compound & space group & system & theory & remark & result & observed \\
\hline
Al2AsSb & #160 & +1% uniaxial strain along [11-20] & CAM-B3LYP & - & computed minimum direct band gap 3.722 eV & - \\
MgAgAs-type TiPtGe & - & at 5 GPa & HSE & - & computed minimum direct band gap 2.663 eV & - \\
NaLi3Be2S4 & #8 & at 2 GPa & DSH & - & computed minimum direct band gap 6.029 eV & - \\
Na2AgCl3 & Immm & -1% biaxial strain in the (001) plane & PBEsol+D3(BJ) & - & computed minimum direct band gap 3.013 eV & - \\
YAlN2 & #156 & -0.5% biaxial strain in the (10-10) plane & r²SCAN & - & computed minimum direct band gap 2.928 eV & - \\
Al2BAs3 & #156 & - & PBEsol+D3 & - & computed minimum direct band gap 0.433 eV & - \\
Bi2Te2O7 & #12 & -2% uniaxial strain along [100] & TASK & - & computed minimum direct band gap 4.106 eV & - \\
silicon diselenide & #72 & on the lattice of SiS2 & r2SCAN+D3(BJ) & doubtful: two programs disagree under rev-vdW-DF2 & computed minimum direct band gap 2.076 eV & - \\
Ge3SiO8 & #10 & - & HSE12s & - & computed minimum direct band gap 4.875 eV & - \\
AsTeF & #186 & - & SOGGA & - & computed minimum direct band gap 1.376 eV & - \\
Pb4O2SBr2 & #12 & - & HSE & - & computed minimum direct band gap 2.499 eV & - \\
C2HgN2Te2 & P21/c & - & MN12-SX & - & computed minimum direct band gap 2.587 eV & - \\
BeZn4SeTe4 & Imm2 & +1.5% biaxial strain in the (001) plane, other dimensions held & HSE & - & computed minimum direct band gap 2.258 eV & - \\
NaGaSe2 & #164 & - & r²SCAN & - & computed minimum direct band gap 1.637 eV & - \\
AlBSb2 & #115 & - & GGA-PBEsol & doubtful: the gap is so narrow that the bands may be crossed or inverted & computed minimum direct band gap 0.133 eV & - \\
RaMgPH & P3m1 & -0.5% biaxial strain in the (0001) plane & WC & - & computed minimum direct band gap 2.211 eV & - \\
SnAs4Se7 & #164 & - & HISS & - & computed minimum direct band gap 0.711 eV & - \\
chalcopyrite cadmium tin arsenide & #122 & +0.8% biaxial strain in the (110) plane & HSE & - & computed minimum direct band gap 0.254 eV; strain energy per atom 1.067 meV atom⁻¹; average in-plane normal stress (+ tensile, − compressive) 0.869 GPa & unstrained CdSnAs2 (I-42d): band gap = 0.26 eV \\
Ba2Ag5LaSe5S & Cm & - & GGA-PBEsol & - & computed minimum direct band gap 1.203 eV & - \\
Ti2PtNiGe2 & P-4m2 & - & HSE & - & computed minimum direct band gap 1.006 eV & - \\
Mg2Cd5S7 & R3m & - & HSE & - & computed minimum direct band gap 2.485 eV & - \\
rubidium magnesium chloride & #221 & +1% biaxial strain in the (110) plane, other dimensions held & PBEsol+D3 & - & computed minimum direct band gap 4.612 eV & - \\
Rb2LiRhBr6 & #164 & +3% uniaxial strain along [11-20], other dimensions held & HSE & - & computed minimum direct band gap 2.861 eV & - \\
RbNa2CuO2 & Pnnm & - & LDA+U & - & computed minimum direct band gap 2.080 eV & - \\